DFT results

trigonal HfW$_2$O$_8$ (space group P$\bar{3}$m1), (0001)-plane biaxial strain: +0.8% by rVV10 (remark: doubtful: it relaxed to a cell whose proportions differ from the given one's by over 8%; without LO-TO splitting) → top optical phonon 1004 cm⁻¹
tetragonal LuSbSe (space group I4/mmm) by HSE06 hybrid DFT (remark: without LO-TO splitting) → top optical phonon 170 cm⁻¹
cubic Co$_3$Si (space group Pm$\bar{3}$m) by HSE06 hybrid DFT (remark: without LO-TO splitting) → top optical phonon 314 cm⁻¹
HgHfF6 (space group R-3) by SevenNet-0+D3(BJ) (machine-learned potential) (remark: doubtful: it relaxed to a cell whose proportions differ from the given one's by over 8%; without LO-TO splitting) → top optical phonon 618 cm⁻¹
1T-NbTe$_2$ (space group P$\bar{3}$m1), at a pressure of 0.5 GPa by r²SCAN+D3(BJ) (remark: without LO-TO splitting) → top optical phonon 266 cm⁻¹ [observed: NbTe2 (monoclinic distorted 1T, C2/m) at ambient pressure: highest zone-centre phonon = 254.1 cm⁻¹ (Raman spectroscopy)]
orthorhombic GaAl$_2$SbAs$_2$ (space group Imm2) by r2SCAN meta-GGA (remark: without LO-TO splitting) → top optical phonon 353 cm⁻¹
tetragonal ordered Ga$_{0.5}$Al$_{0.5}$P (space group P$\bar{4}$m2), (001)-plane biaxial strain: +0.5% by GGA-PBEsol (remark: without LO-TO splitting) → top optical phonon 432 cm⁻¹
Pt5Li (space group P4/mmm) by GGA-PBEsol (remark: without LO-TO splitting) → top optical phonon 439 cm⁻¹
orthorhombic Al$_2$PSbO$_8$ (space group Cmmm) by r²SCAN+D3(BJ) (remark: without LO-TO splitting) → top optical phonon 908 cm⁻¹
Hg3NCl3 (space group Pm) by GGA-PBEsol (remark: without LO-TO splitting) → top optical phonon 538 cm⁻¹
V2MoRu (space group Fm-3m) by PET-OMAD-S (machine-learned potential) (remark: without LO-TO splitting) → top optical phonon 257 cm⁻¹
trigonal BaCaCu$_2$Ga$_2$ (space group P$\bar{3}$m1) by GGA-PBEsol (remark: without LO-TO splitting) → top optical phonon 222 cm⁻¹
RbIn4 (space group I4/mmm) by HSEsol (remark: without LO-TO splitting) → top optical phonon 162 cm⁻¹
monoclinic CdMg$_3$S$_2$Te$_2$ (space group Pm), (001)-plane biaxial strain: -0.75% by r2SCAN meta-GGA (remark: without LO-TO splitting) → top optical phonon 351 cm⁻¹
orthorhombic CoGe$_2$ (space group Cmce), under +3.6% shear between [001] and [100] by r2SCAN meta-GGA (remark: without LO-TO splitting) → top optical phonon 296 cm⁻¹
monoclinic Pb$_5$SnTe$_6$ (space group C2/m) by PET-MAD-S 1.6 (machine-learned potential) (remark: without LO-TO splitting) → top optical phonon 107 cm⁻¹
orthorhombic RbSc$_2$Cl$_7$ (space group Cmmm) by r2SCAN meta-GGA (remark: without LO-TO splitting) → top optical phonon 302 cm⁻¹
alpha-Ti, uniaxial strain ε = +0.5% along [11$\bar{2}$0] by GFN1-xTB (tight binding) (remark: without LO-TO splitting) → top optical phonon 306 cm⁻¹
rhombohedral SrZrO$_3$ (space group R$\bar{3}$c) by r2SCAN meta-GGA (remark: without LO-TO splitting) → top optical phonon 801 cm⁻¹
RbKCaO2 (space group I4mm) by MACE-MPA-0 (machine-learned potential) (remark: without LO-TO splitting) → top optical phonon 472 cm⁻¹
rhombohedral Cd$_2$Hg$_2$ZnS$_5$ (space group R3m) by r2SCAN meta-GGA (remark: without LO-TO splitting) → top optical phonon 323 cm⁻¹
orthorhombic Rb$_2$PtSe$_2$ (space group Immm) by GGA-PBEsol (remark: without LO-TO splitting) → top optical phonon 218 cm⁻¹
monoclinic Ca$_3$ZnO$_4$ (space group Pm) by GGA-PBEsol (remark: without LO-TO splitting) → top optical phonon 511 cm⁻¹
orthorhombic GaAl$_3$AsSb$_3$ (space group Amm2), at a pressure of 2 GPa by PET-OMAD-S (machine-learned potential) (remark: without LO-TO splitting) → top optical phonon 359 cm⁻¹